D022 niobium trialuminide (space group I4/mmm, #139) / r2SCAN / mean atomic volume: 15.7 Å³/atom
In2 P1 Sb1 (space group Cm, #8), biaxially strained by -1.5% in the (001) plane / LDA / mean atomic volume: 22.8 Å³/atom
Al6 Co2 Ni1 (space group P3̄m1, #164) / PBE / mean atomic volume: 15.2 Å³/atom
Zr3Mo3Bi2 (space group R32), -1% biaxial strain in the (0001) plane / PBE / mean atomic volume: 19.8 Å³/atom
Na1 Sb1 Se1 Te1 (space group R3m, #160) / PET-MAD-S 1.6 (machine-learned potential) / mean atomic volume: 28.9 Å³/atom
Ga1 H1 O2 (space group Pnnm, #58) / r2SCAN / mean atomic volume: 7.7 Å³/atom; vs observed: Ga1 H1 O2 (Pnma): volume = 8.19 Å³/atom (diffraction)
AuO2 (space group Fmmm), started as Fmmm (form 1) / optB88-vdW / mean atomic volume: 15.7 Å³/atom
Pb2 S1 Se1 (space group P3̄m1, #164) / SevenNet-l3i5 (machine-learned potential) / mean atomic volume: 35.2 Å³/atom